Calculations on C₃NbTa₅ [Cm, no. 8] with r²SCAN yield an E_form of -0.66 eV atom⁻¹. Calculations on a GeN₄Si₂(010) slab [P2₁/m, no. 11] (film thickness 7.4 Å) with GGA-PBE yield an IP of 5.82 eV. Calculations on SD-Li₂NO₂P with GGA-PBEsol yield a unit cell dimension a of 9.026 Å, a cell length b of 5.397 Å and a lattice parameter c of 4.706 Å. In the lab, it shows a = 9.069, b = 5.4, c = 4.686 Å (powder X-ray diffraction, on the paper's own axes). With GGA-PBE, we obtain for an ordered Sc₀.₅In₀.₅N(110) slab [P4/mmm, no. 123] (film thickness 9.2 Å) an IP of 3.87 eV. Calculations on breithauptite (nickel antimonide) [P6₃/mmc, no. 194] with r²SCAN yield an average DOS within approximately ±0.2 eV of the Fermi level of 0.444 states/eV per atom and an average Fermi velocity of 6.663 10⁵ m/s. With PET-OMat-S (machine-learned potential), we obtain for a neutral Si vacancy in HfSiO4 [I41/amd] (36-atom cell, from the pure elements) a formation enthalpy of 14.59 eV. With SevenNet-0 (machine-learned potential), we obtain for Tl2TiF6 [P-3m1] an E_form of -2.75 eV atom⁻¹. With LDA, we obtain for a sheet of indium monosulfide [P6₃/mmc, no. 194] (thickness 1 layer) a CBM effective mass of 0.23 m_0. With GGA-PBEsol, we obtain for the (001) surface of low-temperature covellite (copper(II) sulfide) (film thickness 13.7 Å) (remark: doubtful: it includes the strain energy of another functional's geometry) a surface energy σ of 0.77 J m⁻². Calculations on an AlIn₂N₃(100) slab [Cmc2₁, no. 36] (film thickness 15.3 Å) with PW91 yield an IP of 5.12 eV. With PBE+D3(BJ), we obtain for a sheet of platinum disulfide [P-3m1, no. 164] (thickness of 2 layers) an IP of 5.52 eV. With HSE06@PBE, we obtain for Br₂Cs₂I₄Sn [Imm2, no. 44] a theoretical electronic band gap of 1.25 eV. In experiments on Br2Cs2I4Sn (alloy, Fm-3m), the band gap is 1.4 eV (film, from diffuse reflectance spectra). With GGA-PBEsol, we obtain for the (11-20) surface of TiSiC2 [P63mc] (8.1 Å film) an IP of 4.27 eV. With GGA-PBEsol, we obtain for ordered TiGe₀.₅Si₁.₅ [C222₁, no. 20] an average DOS within approximately ±0.4 eV of the Fermi level of 0.352 states/eV per atom. With GGA-PBE, we obtain for a sheet of ordered W₀.₅Mo₀.₅O₃ [Pmn2₁, no. 31] (thickness 1 layer) (remark: doubtful) an IP of 8.09 eV. With LDA, we obtain for an ordered Sn₀.₂₅Ge₀.₇₅(100) slab [Pmn2₁, no. 31] (hydrogen-terminated film, 6.3 Å thick) an IP of 5.06 eV. Calculations on ordered CdSe₀.₅S₀.₅ [P-4m2, no. 115] with GGA-PBEsol yield a bulk modulus of 57 GPa. Calculations on a GaHf(11-20) slab [P-6m2, no. 187] (film thickness 9.4 Å) with GGA-PBEsol (remark: doubtful: it includes the strain energy of another functional's geometry) yield a surface energy σ of 1.49 J m⁻². With LDA, we obtain for a sheet of S₂TaTe₂Ti [C2/m, no. 12] (thickness of 2 layers) a vacuum work function of 4.92 eV. With r²SCAN, we obtain for Ge₃NiPt₂Ti₃ [I-4m2, no. 119] a theoretical electronic band gap of 0.75 eV. Calculations on a selenium atom occupying a sulfur lattice site (Se(S)) in InNaS₂ [R-3m, no. 166] (substitution level 1/14) with GGA-PBEsol yield a unit cell dimension a of 3.812 Å, a lattice parameter c of 19.97 Å, a mean dopant–neighbour distance over the 6 closest atoms of 2.821 Å and a relative variation of the volume per atom of 1.061 %. Calculations on B₃Ba₃F₃Mg₂O₉Zn [R3, no. 146] with GGA-PBE yield a theoretical electronic band gap of 4.00 eV. With PW91, we obtain for an aluminum atom occupying a magnesium lattice site (Al(Mg)) in MgN₂Zr [R-3m, no. 166] (substitution level 1/7) a substitution energy E_sub of 0.48 eV. With GGA-PBE, we obtain for an As₄OsRu(110) slab [P2/m, no. 10] (film thickness 5.3 Å) an IP of 4.48 eV.